Calculated properties

- chalcopyrite magnesium silicon nitride, under uniaxial strain of -1.6% in the [001] direction: HSE06 computed minimum direct band gap 4.922 eV [lab value: MgSiN2 (Pna21): smallest direct gap = 6.35 eV (film, optical transmittance)]
- Ca2In2O5 (Ima2): HSE06 computed energy gap 2.38 eV
- PbAl2ZrO6 (I-42m): PBEsol cell parameter a 5.215 angstrom, lattice parameter c 7.578 angstrom, crystal density 7.225 g cm⁻³, average nearest-neighbor distance ⟨dNN⟩ 1.994 angstrom
- BiSbS3 (C2, no. 5), (100) in-plane biaxial strain of +3.6%: r²SCAN hole effective mass (harmonic mean over directions) 1.143 m₀
- B1 gallium mononitride: r²SCAN V/N 9.5 Å³ per atom [lab value: GaN (P63mc): volume = 11.52 Å³/atom (diffraction)]
- SnMgO2 (P4mm, no. 99): LDA V/N 16.9 Å³ per atom
- LiZnBiS4 (I-4, no. 82), at p = 0.5 GPa: HSE06@PBE computed minimum direct band gap 1.506 eV
- Pb2P2S7 (C2, no. 5), under uniaxial strain of -1% in the [001] direction: PET-OMat-S (machine-learned potential) (remark: doubtful: it relaxed to a cell whose proportions differ from the given one's by over 8%) E_strain 0.144 meV atom⁻¹, axial stress under uniaxial loading (tensile positive) -0.169 GPa
- ZnGePAs (I212121, no. 24): LDA V/N 21.0 Å³ per atom
- B2 MgAg (Pm-3m): LDA (VWN) density of states N(E) averaged over approximately EF ± 0.2 eV 0.279 states/eV per atom, avg. Fermi velocity vF 12.75 10⁵ m/s
- Co3Pd (P4/mmm): PBEsol density of states N(E) averaged over approximately EF ± 0.2 eV 1.140 states/eV per atom, avg. Fermi velocity vF 3.101 10⁵ m/s, spin polarisation near the Fermi level -71.83 %, largest local spin magnetic moment μ_spin 1.728 μB, directionally averaged bare plasma frequency 6.560 eV, in-plane Drude plasma frequency 6.835 eV
- SnSSe (P2/m, no. 10), under uniaxial strain of +3% in the [001] direction: PBE+D3(BJ) V/N 24.4 Å³ per atom
- ordered Sc0.75Ga0.125Al0.125N (P3m1, no. 156): MACE-MPA-0 (machine-learned potential) (remark: doubtful) ΔEf -1.56 eV per atom
- lead scandium tantalum oxide (Pb2ScTaO6) (P4/mmm, no. 123): PBE (remark: doubtful) me* 0.46 m₀
- potassium hafnium fluoride (K2HfF6) (C2/c, no. 15), (001) in-plane biaxial strain of -1%: PBEsol (remark: doubtful) me* 2.29 m₀
- HfCoNiSi2 (C2): PET-OMat-S (machine-learned potential) V/N 13.4 Å³ per atom
- CoCu (P-6m2): r²SCAN (remark: doubtful: it includes the strain energy of another functional's geometry) ΔEf 0.11 eV per atom
- L12 Pd3Au, (110) in-plane biaxial strain of -2%: PBE density of states N(E) averaged over approximately EF ± 0.2 eV 1.301 states/eV per atom, E_strain 9.070 meV atom⁻¹, average in-plane stress (tensile positive) -4.370 GPa
- indium(II) sulfide (InS) (Pnnm, no. 58): B3LYP (remark: doubtful: the result may owe much to the strain of another method's geometry) computed minimum direct band gap 2.914 eV [lab value: smallest direct gap = 2.58 eV (orthorhombic, single crystal, 10 K, optical absorption)]
- Co3NiCu2 (Cm, no. 8): MACE-MPA-0 (machine-learned potential) compression modulus 179 GPa
- TiMoCN (P3m1, no. 156): PBEsol V/N 10.0 Å³ per atom
- Si2GeSn (P3m1), -0.75% uniaxial strain along [1-100]: GFN1-xTB (tight binding) E_strain 0.397 meV atom⁻¹, axial stress under uniaxial loading (tensile positive) -0.669 GPa
- In2PCl (P-6m2, no. 187): PBE (remark: doubtful) me* 0.65 m₀
- HCrO2 (Cmcm): MACE-MPA-0 (machine-learned potential) V/N 8.7 Å³ per atom [lab value: HCrO2 (Pmn21): volume = 7.82 Å³/atom (diffraction)]
- HgCr2S4 (Fd-3m), +1.5% uniaxial strain along [001]: PBE magnetic moment 0.86 Bohr magnetons per atom [lab value: unstrained HgCr2S4 (Fd-3m): saturation moment per atom = 0.8571 μB (2 K, SQUID magnetometry)]
- AgGaOS (Pmm2, no. 25): PW91 computed energy gap 0.00 eV
- In4NPAs2 (R3m, no. 160): GFN1-xTB (tight binding) V/N 24.5 Å³ per atom
- Ba3Ca (Pm-3m): PBE total-energy difference E − E_P63/mmc 11.30 meV atom⁻¹
- HfC (P63/mmc), started as NiAs type: r²SCAN compression modulus 225 GPa [lab value: HfC (Fm-3m): bulk modulus = 241 GPa (298 K)]
- delta2-molybdenum mononitride, biaxially strained by +4.5% in the (0001) plane, cell otherwise fixed: PBE density of states N(E) averaged over approximately EF ± 0.2 eV 0.543 states/eV per atom, avg. Fermi velocity vF 6.087 10⁵ m/s, E_strain 86.46 meV atom⁻¹, average in-plane stress (tensile positive) 27.46 GPa
- MoVTe4, isolated sheet: LDA (remark: doubtful) work function Φ 5.21 eV
- PbTiO3 (R3m): PBE V/N 12.9 Å³ per atom [lab value: PbTiO3 (P4mm): volume = 12.66 Å³/atom (90 K, diffraction)]